We ran PBEsol on MgScSn<sub>2</sub> in P4/mmm and found that its lowest Γ-point phonon frequency excluding acoustic modes (imaginary reported as negative) is 97.79 cm⁻¹, its phonon-limited in-plane resistivity ρ<sub>ab</sub> at 300 K is 17.84 μΩ·cm, its ρ<sub>c</sub> (phonon-limited, 300 K) is 25.03 μΩ·cm, its electron-phonon coupling parameter is 0.638 and its mean free path of electrons at 300 K is 5.772 nm. We ran r²SCAN50 on GaAlB<sub>2</sub>N<sub>4</sub> in R3m (+2% (0001) biaxial strain) and found that its calculated minimum direct band gap is 8.108 eV. We ran optB86b-vdW on Li<sub>3</sub>Te in Pm-3m and found that its DOS near E<sub>F</sub> (about ±0.2 eV) is 0.170 states/eV per atom. We ran evGW@r²SCAN on K<sub>5</sub>AuI<sub>4</sub> in C2/m and found that its calculated energy band gap is 6.28 eV. When cubic K<sub>2</sub>LiAlH<sub>6</sub> (-0.8% (001) biaxial strain) is calculated with PET-OMat-S (machine-learned potential), the E<sub>strained</sub> − E<sub>unstrained</sub> is 0.204 meV atom⁻¹ and the average of the two in-plane principal stresses (tension taken as positive) is -0.376 GPa. We ran PET-OMat-S (machine-learned potential) on Ca3ZnV2O8 in R-3m (remark: doubtful: the cell and its end members may not have kept one structure) and found that its energy of mixing ΔE<sub>mix</sub> (reference states: Ca<sub>2</sub>VO<sub>4</sub> and Zn<sub>2</sub>VO<sub>4</sub>, both in space group Fd-3m) is 16.75 meV atom⁻¹. When Na<sub>2</sub>LaTlI<sub>6</sub> in R3 is calculated with PBEsol, the reciprocal of the direction-averaged inverse hole effective mass is 1.646 m₀, the isotropic shear modulus μ (Hill approximation) is 3.79 GPa, the E<sub>VRH</sub> is 10.38 GPa, the elastic constant C<sub>11</sub> is 17.58 GPa and the elastic constant C<sub>12</sub> is 11.27 GPa. We ran LDA on BP in P-6m2 (uniaxially strained by -1% along [1-100]) and found that its calculated energy band gap is 0.50 eV. Experimentally, unstrained BP (F-43m) has a band gap of 2.0 eV (300 K). We ran r2SCAN on Cs<sub>2</sub>WO<sub>2</sub>F<sub>4</sub> in C2/m and found that its cell parameter a is 11.08 angstrom, its b is 6.213 angstrom, its c is 5.003 angstrom, its theoretical density is 5.379 g/cm^3, its mean distance to the closest neighbouring atom is 2.166 angstrom and its conventional unit-cell parameter β is 91.76 degrees. When Hf<sub>5</sub>ScRu<sub>4</sub>Ga<sub>2</sub> in I4/mmm is calculated with r2SCAN, the mean atomic volume is 17.2 Å3/atom. When SrPbTi<sub>2</sub>SnO<sub>8</sub> in Cm (in the SrCaTi<sub>2</sub>SnO<sub>8</sub> lattice) is calculated with LAK, the calculated energy band gap is 2.45 eV. When Cs<sub>3</sub>Au<sub>2</sub>I in Immm (uniaxially strained by -1% along [001]) is calculated with HSE06, the mean atomic volume is 54.6 Å3/atom. We ran PET-OMAD-S (machine-learned potential) on HfAgSn<sub>2</sub> in P4/mmm and found that its formation energy per atom is -0.19 eV per atom. When GaAlSb<sub>2</sub> in P3m1 is calculated with PET-OMAD-S (machine-learned potential), the isotropic shear modulus μ (Hill approximation) is 26.31 GPa, the E<sub>VRH</sub> is 66.89 GPa, the elastic constant C<sub>11</sub> is 85.13 GPa, the elastic constant C<sub>12</sub> is 33.35 GPa, the elastic constant C<sub>13</sub> is 25.08 GPa and the elastic constant C<sub>33</sub> is 101.2 GPa. When NiSn<sub>2</sub> in R-3m (in the AuSn<sub>2</sub> lattice) is calculated with r2SCAN, the DOS near E<sub>F</sub> (about ±0.2 eV) is 0.510 states/eV per atom. We ran r2SCAN on η-AuSn<sub>4</sub> in Ccce (-0.8% (001) biaxial strain) and found that its DOS near E<sub>F</sub> (about ±0.2 eV) is 0.398 states/eV per atom, its E<sub>strained</sub> − E<sub>unstrained</sub> is 1.169 meV atom⁻¹ and its average of the two in-plane principal stresses (tension taken as positive) is -0.927 GPa.